{"formula": "Ta4Zn3", "sg": "No. 191", "xc": "r2SCAN", "formation enthalpy [eV/atom]": -0.1}
{"formula": "PbTiO3", "sg": "Fd-3m", "measured": "PbTiO3 (macedonite, P4mm): formation enthalpy = -1198.7 kJ/mol, or -2.4847 eV/atom (298.15 K)", "xc": "r2SCAN", "formation enthalpy [eV/atom]": -2.3}
{"formula": "YMg2Ir3", "sg": "P-3m1", "xc": "r2SCAN", "formation enthalpy [eV/atom]": -0.5}
{"formula": "HgB3O5", "sg": "No. 2", "xc": "r2SCAN+rVV10", "formation enthalpy [eV/atom]": -2.2}
{"formula": "KNbF6", "sg": "No. 163", "xc": "r2SCAN", "formation enthalpy [eV/atom]": -3.4}
{"formula": "BaSrRh4As4", "sg": "P4/mmm", "xc": "r2SCAN", "formation enthalpy [eV/atom]": -0.9}
{"formula": "Ba3Ca2Ti2O9", "sg": "R-3m", "xc": "r2SCAN", "formation enthalpy [eV/atom]": -3.2}
{"formula": "Pt2Zn3Al", "sg": "Cmmm", "xc": "r2SCAN", "formation enthalpy [eV/atom]": -0.6}
{"formula": "KBr2", "sg": "No. 139", "xc": "r2SCAN+rVV10", "formation enthalpy [eV/atom]": -1.3}
{"formula": "KLiWO4", "sg": "No. 173", "xc": "HSE06", "formation enthalpy [eV/atom]": -2.2}
{"formula": "Mn6Ir2N", "sg": "No. 123", "xc": "r2SCAN", "formation enthalpy [eV/atom]": -0.4}
{"formula": "PON", "sg": "No. 2", "measured": "PON (alloy, I-42d): formation enthalpy = -371.7 kJ/mol (298 K, high-temperature solution calorimetry in sodium molybdate melt)", "xc": "r2SCAN+rVV10", "formation enthalpy [eV/atom]": -1.3}
{"formula": "diaspore (AlO(OH))", "sg": "Pnma", "measured": "formation enthalpy = -999.4 kJ/mol (diaspore, 298.15 K)", "xc": "PBE", "formation enthalpy [eV/atom]": -2.3}